[RS-DDH] wurtzite MgSe, -1.2% biaxial strain in the (10-10) plane: calculated band gap = 4.12 eV [measured: unstrained MgSe (zinc blende, F-43m): band gap 4.05 eV (300 K)]
[HISS] CuGa2AsSe2 (I-4m2): calculated band gap = 1.38 eV
[optB88-vdW] rhombohedral ordered Cd0.2Zn0.8Se0.4Te0.6 (R3m, rhombohedral): calculated band gap = 0.46 eV
[HSE06] rhombohedral BCl2KO3Zn2 (R32, rhombohedral), +0.75% biaxial strain in the (0001) plane: calculated band gap = 5.54 eV [measured: unstrained BCl2KO3Zn2 (R32): optical gap 6.39 eV (UV absorption)]
[HSE06] cubic zirconium manganese oxide (Zr3MnO) (Pm-3m, cubic), -3% uniaxial strain along [110], other dimensions held: calculated band gap = 0.00 eV
[DD-PBE0] BaCaZnTe3 (Cmcm), +6.75% shear strain between [001] and [100]: calculated band gap = 2.13 eV
[HSE06] zinc blende BP (F-43m, cubic): calculated band gap = 2.05 eV [measured: band gap 2.0 eV (zinc blende)]
[r2SCAN] monoclinic Cu2GeS3 (Cc, monoclinic), +1.5% biaxial strain in the (001) plane, other dimensions held: calculated band gap = 0.31 eV [measured: unstrained Cu2GeS3 (Cc): band gap 1.65 eV (powder, 295 K, quantum-efficiency edge)]
[HSE06] monoclinic Cd4Hg2S3SeTe2 (Cm, monoclinic): calculated band gap = 0.65 eV
[HSE06] RaPbSe2 (R-3m): calculated band gap = 2.12 eV
[HSE06] trigonal titanium niobium aluminum carbide (TiNb2AlC2) (P3m1, trigonal): calculated band gap = 0.00 eV
[HSE03+SOC] tetragonal intermetallic Pd2AgGa (I4/mmm, tetragonal): calculated band gap = 0.00 eV
[HSE06] tetragonal intermetallic Rh2AgCu3 (P4/mmm, tetragonal), on the lattice of Rh2AgZn3: calculated band gap = 0.00 eV
[DD-r2SCANH] cubic potassium strontium osmium oxide (K2SrOsO6) (Fm-3m, cubic): calculated band gap = 2.96 eV
[HISS] trigonal S5SeSn2Zr (P3m1, trigonal): calculated band gap = 1.54 eV
[HSE06] rhombohedral ordered PbGeS0.5Te1.5 (R3m, rhombohedral), +2.4% biaxial strain in the (0001) plane: calculated band gap = 1.17 eV